First-principles data

- cubic strontium titanium oxide: AM05 computed smallest direct gap 2.162 eV [expt.: smallest direct gap 3.75 eV (cubic perovskite, Γ-Γ)]
- Mg2CdZn2O5 (R3m), +1% uniaxial strain along [11-20]: PBE mean electron effective mass 0.21 electron masses
- InTiCN (P4/mmm): SevenNet-0 (machine-learned potential) (remark: doubtful: it relaxed to a cell whose proportions differ from the given one's by over 8%) shear modulus (Hill average) 92.36 GPa, Young's modulus (Hill average) 241.8 GPa, elastic constant C11 311.6 GPa, elastic constant C12 127.6 GPa, elastic constant C13 150.3 GPa, elastic constant C33 452.5 GPa
- CoAuAg2 (Pmm2), spins alternating (100) planes: PBEsol density of states within about 0.4 eV of the Fermi level 1.027 states/eV per atom, largest spin moment on one atom 1.688 μB, energy relative to the ferromagnetic start 97.63 meV per Co atom
- Cd₂MgSe₃ (P3m1), +1.5% uniaxial strain along [1-100]: PBE volume 28.7 Å³ per atom
- Sr₂TiPbO₆ (P4/mmm): LDA (remark: doubtful: it includes the strain energy of another functional's geometry) formation energy -2.69 eV per atom
- HfTi₂N₃ (C2/m), +1.5% biaxial strain in the (001) plane: PBEsol volume 10.3 Å³ per atom
- Zn2SbI (P-6m2), at 0.5 GPa: r²SCAN density of states at the Fermi level 0.236 states/eV per atom, mean Fermi velocity 6.338 10⁵ m/s
- diamond-cubic Ge (Fd-3m): GFN1-xTB (tight binding) volume 24.4 Å³ per atom [expt.: volume 22.63 Å³/atom (diffraction)]
- ordered Mg₀.₅Zn₀.₅O (P-6m2): r2SCAN+D3(BJ) mean electron effective mass 0.28 electron masses
- Ho₂Hf₃CrSb₃ (P6₃/mcm): PBE volume 22.2 Å³ per atom
- SrCd₂PSb (P3m1): MACE-MPA-0 (machine-learned potential) volume 27.9 Å³ per atom
- YInGaN₃ (C2/m), at 12 GPa: PBEsol volume 11.6 Å³ per atom
- CuZr (Cm), +1% biaxial strain in the (010) plane: PBEsol volume 17.1 Å³ per atom
- MnSe₂O₆ (P2₁/c), +3% uniaxial strain along [001]: WC largest spin moment on one atom 2.617 μB
- InBAsSb (R3m): PBE (remark: doubtful) elastic constant C44 32.79 GPa, Poisson's ratio (Hill average) 0.255, Vickers hardness (empirical estimate) 5.441 GPa, longitudinal speed of sound in a polycrystal 4.416 km/s, transverse speed of sound in a polycrystal 2.532 km/s, elastic Debye temperature 291.1 K
- Li2AgIn (F-43m): r²SCAN density of states within about 0.2 eV of the Fermi level 0.309 states/eV per atom, mean Fermi velocity 10.82 10⁵ m/s, shear modulus (Hill average) 21.45 GPa, Young's modulus (Hill average) 56.10 GPa, elastic constant C11 59.43 GPa, elastic constant C12 43.19 GPa
- Cr₄N (P-43m): PBEsol density of states within about 0.2 eV of the Fermi level 1.552 states/eV per atom
- Li₂TaNbO₆ (R3): r²SCAN computed smallest direct gap 4.112 eV
- AuCuMn₂As₂ (P-4m2): PET-OMat-S (machine-learned potential) (remark: without LO-TO splitting) highest zone-center phonon frequency 208 cm⁻¹
- 1T-lithium vanadium disulfide: PBEsol volume 14.3 Å³ per atom [expt.: volume 15.19 Å³/atom (diffraction)]
- HfTiGe2 (R-3m): SCAN density of states within about 0.2 eV of the Fermi level 0.232 states/eV per atom, mean Fermi velocity 4.318 10⁵ m/s
- InNaO (P4/mmm), +1% biaxial strain in the (001) plane: PBE volume 18.1 Å³ per atom
- Sn4PbGeTe6 (C2/m): LDA formation energy -0.25 eV per atom